Simulation summary

PBEsol predicts that B2 MnPd (space group Pm-3m) (-1.2% biaxial strain in the (001) plane) (remark: not the ground state) has a net magnetic moment of 2.20 μB/atom.
In the lab, Sr2CuO2Br (R-3m) shows a volume of 22.21 Å³/atom (diffraction). PBEsol predicts that Sr2CuO2Br (space group R-3m) has a volume of 21.7 Å³/atom.
PET-OMat-S (machine-learned potential) predicts that HfOsCoGa (space group F4̄3m) (in the unit cell of HfFeCoGa) has a lowest optical phonon at the zone centre (negative if imaginary) of 203.3 cm⁻¹.
r2SCAN predicts that elpasolite Cs₂NaLuBr₆ (remark: doubtful) has a hole mass (harmonic mean over directions) of 1.384 m_e.
HSE06 gives Cd₃Hg₂Zn₃S₈ (space group P3m1) (-3% (0001) biaxial strain) a lattice constant a of 3.915 Å, a lattice constant c of 27.24 Å, a density of 5.469 g/cm³, a mean distance to the nearest neighbour of 2.424 Å, a shortest distance from Cd to its first shell of neighbours of 2.493 Å and a longest distance from Cd to its first shell of neighbours of 2.523 Å.
Experiment gives unstrained Cu2SnS3 (Cc) a volume of 20.11 Å³/atom (diffraction). PBEsol predicts that Cu2SnS3 (space group Cc) (-1% uniaxial strain along [001]) has a volume of 19.5 Å³/atom.
PBEsol predicts that CaSrSTe (space group R3m) has a bulk modulus of 46 GPa.
Experimentally, unstrained Ni3Sn (Pm-3m) has a volume of 13.03 Å³/atom (diffraction). OFR2 gives Cu3Au-type Ni₃Sn (+1.5% (001) biaxial strain) a volume of 12.6 Å³/atom.
r2SCANh gives SbSeBr (space group P63mc) a computed smallest direct gap of 1.457 eV.
PBEsol+DMFT gives Sc₃PdNi₂ (space group P4/mmm) a largest lasting moment of a d shell in the paramagnet of 0.062 μB, a largest instantaneous moment of a d shell of 1.009 μB and a mass enhancement of the quasiparticles of 1.116.
LDA predicts that WTe₃Se₈ (space group R3̄m) (under 1 GPa pressure) (remark: doubtful) has a density of states within about 0.4 eV of the Fermi level of 0.382 states/eV per atom.
HSE12s gives W₂IrCo (space group I4/mmm) an elastic constant C13 of 221.2 GPa, an elastic constant C33 of 572.5 GPa, an elastic constant C44 of 206.9 GPa, a Poisson's ratio (Hill average) of 0.277, a longitudinal speed of sound in a polycrystal of 5.546 km/s and a transverse speed of sound in a polycrystal of 3.080 km/s.